With DFT (r2SCAN), we obtain for ordered InP0.4As0.6 [R3m, rhombohedral] a volume of 27.4 Å³/atom. With DFT-PBE, we obtain for Ni2Sc [Fd-3m, cubic] a volume of 13.8 Å³/atom. In the lab, it shows a volume of 13.84 Å³/atom (diffraction). With DFT-PBEsol, we obtain for MnNbB4 [Pmmm, orthorhombic] (-3% [010] uniaxial strain) a volume of 8.2 Å³/atom. With PBE+U, we obtain for CrCu4NaF12 [Cmmm, orthorhombic] a volume of 12.5 Å³/atom. With MACE-MPA-0 (machine-learned potential), we obtain for SnNi4Lu [F-43m, cubic] ((001)-plane biaxial strain: +1%) a volume of 14.3 Å³/atom. In the lab, unstrained SnNi4Lu (F-43m) shows a volume of 14.18 Å³/atom (diffraction). With DFT-PBEsol, we obtain for MoTiNbN3 [Amm2, orthorhombic] a volume of 10.0 Å³/atom. Calculations on marcasite-type RuSb2 [Pnnm] (-2.4% biaxial strain in the (001) plane) with DFT-PBE yield a volume of 21.1 Å³/atom. Experiment gives unstrained RuSb2 (Pnnm) a volume of 21.05 Å³/atom (diffraction). Calculations on Cr2CN [P-6m2] (-1.5% uniaxial strain along [0001]) with DFT-PBE yield a volume of 8.1 Å³/atom. Calculations on NbTi [Cmmm, orthorhombic] with DFT-PBEsol yield a volume of 17.0 Å³/atom. Calculations on MgZn4S3Se2 [R3m] (+1.2% uniaxial strain along [1-100]) with PET-MAD-S 1.6 (machine-learned potential) yield a volume of 21.6 Å³/atom. With PET-MAD-S 1.6 (machine-learned potential), we obtain for KLaZrTiO6 [I-4] (+3% biaxial strain in the (001) plane) a volume of 13.3 Å³/atom. Calculations on CuPt-ordered InP0.5As0.5 (+1% [0001] uniaxial strain) with GFN1-xTB (tight binding) yield a volume of 27.3 Å³/atom. With DFT-PBEsol, we obtain for FePd [Pm-3m] (at 3 GPa) (remark: not the ground state) a volume of 13.3 Å³/atom. Calculations on AgTi [P4/nmm, tetragonal] with DFT-PBEsol yield a volume of 16.4 Å³/atom. As measured, AgTi (P4/mmm) has a volume of 17.17 Å³/atom (diffraction). With DFT-PBE, we obtain for ordered Hf0.4Zr0.6O2 [I4/mmm, tetragonal] ((001)-plane biaxial strain: -1.5%) a volume of 10.8 Å³/atom. Calculations on WMoN [I-4m2] with PET-OMAD-S (machine-learned potential) yield a volume of 11.9 Å³/atom.